DFT results

Within LDA, cubic Ba2ZrTaO6 [Fm-3m, #225] (constrained to the Ba2TiTaO6 lattice) is found to have a theoretical VBM–CBM gap of 0.0 eV.
orthorhombic MoPAs [Cmc2_1, #36] was studied in r²SCAN+rVV10, where its theoretical VBM–CBM gap equals 0.0 eV.
Within HSE06, rhombohedral AlB4N3P2 [R3m, #160] (under biaxial strain of -3% in the (0001) plane, other dimensions fixed) is found to have a theoretical VBM–CBM gap of 0.7 eV.
monoclinic Ba2SrZn3O6 [C2, #5] was studied in PBEsol, where its theoretical VBM–CBM gap equals 2.3 eV.
rhombohedral KN3 [R-3m, #166] was studied in LDA, where its theoretical VBM–CBM gap equals 4.2 eV.
Within mBEEF, KBaSb [P63/mmc] is found to have a theoretical VBM–CBM gap of 0.9 eV.
Within HSE12s, TiAgNiAl [F-43m] is found to have a theoretical VBM–CBM gap of 0.0 eV.
MgTiF6 [C2/m] was studied in Hartree-Fock, where its theoretical VBM–CBM gap equals 18.0 eV.
CdZn3Se4 [P-4m2] (-1.5% biaxial strain in the (110) plane) was studied in r2SCAN, where its theoretical VBM–CBM gap equals 1.5 eV. In experiments on CdZn3Se4 (alloy, F-43m), the band gap is 2.46 eV (film, 15 K, photoluminescence).
Within HSE06, trigonal Sn2Si3C4Ge [P3m1, #156] (under uniaxial strain of +0.5% in the [11-20] direction) is found to have a theoretical VBM–CBM gap of 0.0 eV.
Within HSE06, orthorhombic WVC2 [Pmm2, #25] is found to have a theoretical VBM–CBM gap of 0.0 eV.
Cu3Al5 [Cmm2] was studied in PBEsol, where its theoretical VBM–CBM gap equals 0.0 eV.
Within AM05, orthorhombic Sr2ZnSbAs [Cmc2_1, #36] is found to have a theoretical VBM–CBM gap of 0.1 eV.
orthorhombic Ag2InCl3 [Immm, #71] was studied in HSE06, where its theoretical VBM–CBM gap equals 3.1 eV.
Within revTPSS, cubic Mg2NiCu [Fm-3m, #225] is found to have a theoretical VBM–CBM gap of 0.0 eV.
Within LDA, orthorhombic BaCaZnSb2 [Cmc2_1, #36] (constrained to the BaCaZnBi2 lattice) is found to have a theoretical VBM–CBM gap of 0.2 eV.
Within r2SCAN, orthorhombic YScPdZn [Amm2, #38] is found to have a theoretical VBM–CBM gap of 0.0 eV.
Within HSE06, tetragonal Cd3Mg2SeTe4 [I-4m2, #119] is found to have a theoretical VBM–CBM gap of 1.9 eV.
Within HSE06, Fe2Se3 [R-3c] (remark: doubtful) is found to have a theoretical VBM–CBM gap of 0.4 eV.
monoclinic Mg2La2Cu2Si3Ge [C2, #5] (constrained to the Mg2La2Ag2Si3Ge lattice) was studied in HSE06, where its theoretical VBM–CBM gap equals 0.0 eV.
rhombohedral Sn5S2Se2Te [R3m, #160] ((10-10) biaxial strain, ε = -1.2%) was studied in HSE06, where its theoretical VBM–CBM gap equals 0.2 eV.
rhombohedral Zn2TiGeO6 [R3, #146] was studied in r2SCAN, where its theoretical VBM–CBM gap equals 3.0 eV.
tetragonal HfZrCdAg [P4mm, #99] was studied in HSE06, where its theoretical VBM–CBM gap equals 0.0 eV.
Within LDA, orthorhombic Ba3ZnO4 [Cmmm, #65] is found to have a theoretical VBM–CBM gap of 1.1 eV.
Pd5Ge [R32] was studied in PBEsol, where its theoretical VBM–CBM gap equals 0.0 eV.
monoclinic Li2PbGeS3Se [Cm, #8] was studied in rVV10, where its theoretical VBM–CBM gap equals 1.9 eV.
rhombohedral KAsF6 [R-3, #148] (constrained to the KPF6 lattice) was studied in DD-r²SCANH+SOC, where its theoretical VBM–CBM gap equals 12.6 eV.
Within DSH, Cd4MgS4Se [R3m] (+1.6% biaxial strain in the (11-20) plane) is found to have a theoretical VBM–CBM gap of 2.2 eV.
Within HSE06, trigonal CaPbWO6 [P312, #149] (constrained to the SrPbWO6 lattice) is found to have a theoretical VBM–CBM gap of 2.8 eV.
alpha-CdP2 was studied in PBEsol, where its theoretical VBM–CBM gap equals 1.4 eV. In the lab, CdP2 (P43212) shows a band gap of 2.02 eV (single crystal, 293 K).
Within HSE06, orthorhombic LaGe5 [Immm, #71] is found to have a theoretical VBM–CBM gap of 0.0 eV. In the lab, LaGe5 (Immm) shows a band gap of 0 eV (a metal, no gap).
rhombohedral BiAs3S2Te4 [R3m, #160] was studied in HISS, where its theoretical VBM–CBM gap equals 0.8 eV.